Al5CuSe8 (F-43m, no. 216) | DFT-r2SCAN | V/N 20.9 Å^3/atom
B2Ir2Ti3 (Cmmm, no. 65) | DFT-r2SCAN | V/N 12.1 Å^3/atom
γ-manganese sulfide (P63mc, no. 186) | r2SCAN+rVV10 | V/N 21.1 Å^3/atom; vs experiment: MnS (F-43m): volume = 21.95 Å³/atom (diffraction)
CdC2O4 (cadmium oxalate) (P21/c, no. 14) | DFT-r2SCAN | V/N 11.8 Å^3/atom; vs experiment: volume = 11.66 Å³/atom (293 K, diffraction)
CaAgPb2O6 (Cmmm) | DFT-r2SCAN | V/N 14.4 Å^3/atom
RbIn4IBr4 (P4) | r2SCAN+rVV10 | V/N 32.8 Å^3/atom
NbCuP2 (I-42d) | DFT-r2SCAN | V/N 19.9 Å^3/atom
MoO3 (P31m) | DFT-r2SCAN | V/N 15.4 Å^3/atom; vs experiment: MoO3 (Pnma): volume = 12.68 Å³/atom (diffraction)
NaLiMnSe2 (P3m1) | DFT-r2SCAN | V/N 21.7 Å^3/atom
LiSc(CN2)2 (P2/m) | DFT-PBEsol | V/N 11.2 Å^3/atom
Cs2PaTaO6 (Fm-3m) | DFT-r2SCAN | V/N 15.5 Å^3/atom
AsBa2LuO6 (Fm-3m, no. 225) | DFT-HSE06 | V/N 13.4 Å^3/atom
BaI6Tl4 (P4/mnc, no. 128) | r2SCAN+rVV10 | V/N 40.4 Å^3/atom
B33 TiNi (Cmcm) | DFT-r2SCAN | V/N 13.5 Å^3/atom; vs experiment: TiNi (P21/m): volume = 13.70 Å³/atom (diffraction)
Bi3IO2S2 (I4mm, no. 107) | r2SCAN+rVV10 | V/N 22.9 Å^3/atom
KLaP4Ru4 (P4/mmm, no. 123) | DFT-r2SCAN | V/N 19.0 Å^3/atom
BiK5MoO4 (P-42m, no. 111) | DFT-r2SCAN | V/N 29.9 Å^3/atom
O7Rb2SrTa2 (I4/mmm, no. 139) | DFT-r2SCAN | V/N 15.0 Å^3/atom
GaMgRh2 (Fm-3m, no. 225) | DFT-PBEsol | V/N 13.8 Å^3/atom
Na2O3Sn2 (P1, no. 1) | DFT-r2SCAN | V/N 17.7 Å^3/atom
Pt3Y4 (P4/mmm, no. 123) | DFT-r2SCAN | V/N 23.7 Å^3/atom
I2Pd2Sb (R3m, no. 160) | DFT-PBE | V/N 28.5 Å^3/atom
Cr3H8Ta (Pm-3m, no. 221), without spin polarization | DFT-r2SCAN | V/N 6.1 Å^3/atom
NTeTh (P4/nmm, no. 129) | DFT-PBEsol | V/N 23.0 Å^3/atom